DFT results

We ran DFT (PBEsol) on MoTa2O8 [Cmm2] (constrained to the V2MoO8 lattice) and found that its calculated smallest direct gap is 1.868 eV. When AlNb2N [R-3m] is calculated with SevenNet-0 (machine-learned potential) (remark: doubtful: it relaxed to a cell whose proportions differ from the given one's by over 8%), the shear modulus (Hill average) is 42.62 GPa, the Young's modulus (Hill average) is 119.1 GPa, the elastic constant C11 is 230.7 GPa, the elastic constant C12 is 155.1 GPa, the elastic constant C13 is 169.9 GPa and the elastic constant C33 is 310.7 GPa. We ran PBEsol0 on Cu2O3 [Fdd2] and found that its volume is 9.6 Å³/atom. We ran HSE06 hybrid DFT on ordered Ga0.25Al0.75Sb0.25As0.75 [R3m] (remark: doubtful: it includes the strain energy of another functional's geometry) and found that its formation energy is -0.50 eV/atom. We ran r2SCAN+D4 on GaAlMg3Se6 [R3m] and found that its calculated band gap is 0.17 eV. Experiment gives HfSiO4 (I41/amd) a thermal conductivity of 11 W/(m K) (polycrystal, 295 K) and a thermal conductivity of 13.3 W/(m K) (polycrystal, 97.6% dense, 303 K, laser flash and hot disk). We ran r2SCAN meta-GGA on zircon-type HfSiO4 and found that its lowest optical phonon at the zone centre (negative if imaginary) is 144.5 cm⁻¹, its mean lattice thermal conductivity at 300 K is 20.03 W/(m K), its lattice thermal conductivity across the c axis at 300 K is 19.41 W/(m K), its lattice thermal conductivity along the c axis at 300 K is 21.27 W/(m K) and its mean lattice thermal conductivity at 300 K with a single isotope of each element is 20.17 W/(m K). When PtSnS4 [P-3m1] (+1.5% [1-100] uniaxial strain) is calculated with rev-vdW-DF2, the calculated smallest direct gap is 1.233 eV. We ran HSE06 hybrid DFT on Cu2AgAu3 [P4/mmm] and found that its density of states within about 0.2 eV of the Fermi level is 0.236 states/eV per atom. When Ca4GeS5 [I4] (constrained to the Ca4GeSe5 lattice) is calculated with HISS+SOC, the calculated band gap is 3.89 eV. When ordered Sc2In0.5Al0.5 [P-6m2] (sheared by +1.5% between the [0001] and [1-100] axes) is calculated with PET-MAD-S 1.6 (machine-learned potential), the lowest optical phonon at the zone centre (negative if imaginary) is 76.35 cm⁻¹. When AlGa2In3N6 [P3m1] is calculated with DFT (PBEsol), the bulk modulus is 157 GPa. When YScZn6 [P4/mmm] is calculated with DFT-LDA, the formation energy is -0.35 eV/atom. We ran DFT (PBEsol) on Sn3Pb3Se2Te4 [C2/m] (biaxially strained by +3% in the (010) plane, cell otherwise fixed) (remark: doubtful: differences from other cells or methods may come from unequal k-meshes, smearings or other settings) and found that its lowest optical phonon at the zone centre (negative if imaginary) is -44.45 cm⁻¹. We ran DFT (PBEsol) on TiBaF6 [Cmme] and found that its mean electronic relative permittivity is 2.957 and its long-wavelength refractive index (mean over directions) is 1.720. We ran r2SCAN meta-GGA on TlPbRbBr6 [P312] (-0.75% (11-20) biaxial strain) and found that its strain normal to the (11-20) plane is 0.861 %. We ran PET-OMAD-S (machine-learned potential) on In2CdPt9 [P-3m1] and found that its formation energy is -0.30 eV/atom. We ran r2SCAN meta-GGA on Cu2AgAsS4 [Pmn2_1] and found that its volume is 19.5 Å³/atom. We ran PBEsol+DMFT on Zr5TiC3 [R3] and found that its largest lasting moment of a d shell in the paramagnet is 0.103 μB, its largest instantaneous moment of a d shell is 1.539 μB and its mass enhancement of the quasiparticles is 1.025. We ran SCAN on AlNi3 [Fm-3m] and found that its volume is 10.9 Å³/atom. We ran r2SCAN meta-GGA on cubic perovskite BaMoO3 [Pm-3m] (remark: without LO-TO splitting) and found that its highest zone-center phonon is 532 cm-1. When Pb3CdSe3Te [R3m] is calculated with HSE06 hybrid DFT, the formation energy is -0.49 eV/atom. We ran MS-PBEl on LuHBr2 [P6_3/mmc] (remark: doubtful: it includes the strain energy of another functional's geometry) and found that its formation energy is -1.45 eV/atom. We ran r2SCAN meta-GGA on AgBTe2 [I-42d] and found that its hole mass (harmonic mean over directions) is 0.236 m_e and its highest zone-centre vibration of the computed cell is 515.0 cm⁻¹. We ran DFT (PBEsol) on VAlO4 [F-43m] (biaxially strained by +2% in the (001) plane, cell otherwise fixed) (remark: without LO-TO splitting) and found that its highest zone-center phonon is 961 cm-1. We ran vdW-DF-cx on NOClF4 [I4cm] (under 3 GPa) and found that its lowest optical phonon at the zone centre (negative if imaginary) is 65.75 cm⁻¹. We ran rMS-RPBEl on V4SiTe8 [F-43m] (remark: doubtful: it includes the strain energy of another functional's geometry) and found that its formation energy is -0.30 eV/atom. When PbRh4Li4Si3 [I4mm] is calculated with r2SCAN+SOC, the density of states within about 0.4 eV of the Fermi level is 0.217 states/eV per atom. We ran revPBE0 on TlIrNbLi [F-43m] and found that its calculated smallest direct gap is 2.231 eV. When GaInFeMn [Pmmm] is calculated with optB88-vdW, the magnetic moment is 1.18 μB/atom. When AuCs2Br [R3m] is calculated with WC, the calculated smallest direct gap is 3.090 eV. We ran PET-OMAD-S (machine-learned potential) on Ga5FeHf [P4/mmm] (-1.2% [100] uniaxial strain) and found that its lowest optical phonon at the zone centre (negative if imaginary) is 84.50 cm⁻¹. We ran HSE03 on Ga2TiMg [P4/mmm] and found that its calculated band gap is 0.00 eV.